Experimentally, Mn2Na3O6Sb (C2/m) has a volume of 11.72 Å³/atom (298 K, diffraction). According to PBE+U, Mn$_{2}$Na$_{3}$O$_{6}$Sb (C2/m) has a volume of 12 Å3/atom.
At the DFT (LDA) level, Cd2SSe (P-4m2) shows a wavenumber of the lowest-lying optical phonon at the Brillouin zone centre (negative if imaginary) of 45.84 1/cm.
At the PBE+U level, MgMnO$_{4}$Sn (Imma) shows a lattice parameter along the a axis of 6.201 Å, a b-axis length of 6.368 Å and a lattice parameter c of 8.842 Å.
According to DFT-PBEsol, GeHgTe$_{2}$ (R$\bar{3}$m) has a D$_{calc}$ of 8.375 g/cm³, a mean nearest-neighbor separation of 2.945 Å, a lattice parameter along the a axis of 4.197 Å, a lattice parameter c of 20.61 Å and a mean bond length between the Ge site and its 6 nearest neighbours of 2.919 Å.
Measurements on unstrained ZnS (4H, P63mc) find a band gap of 3.85 eV. According to DFT-PBE, 4H-zinc monosulfide (+0.8% biaxial strain parallel to (10$\bar{1}$0)) has a calculated bandgap energy of 2.2 eV.
According to PET-OMat-S (machine-learned potential), CCrHf (P3m1) has a wavenumber of the lowest-lying optical phonon at the Brillouin zone centre (negative if imaginary) of 159.8 1/cm.
According to DFT-HSE06, cubic perovskite CsCdF3 (Pm-3m) (on the lattice of CsHgF3) has a calculated smallest valence-to-conduction band gap at the same k-point of 6.256 eV.
At the bond-order (force field) level, zinc-blende GaAs (F-43m) (-3% uniaxial strain along [111]) shows a strain-induced change in total energy of 7.642 meV atom⁻¹ and a σ (uniaxial, tension positive) of -3.555 GPa.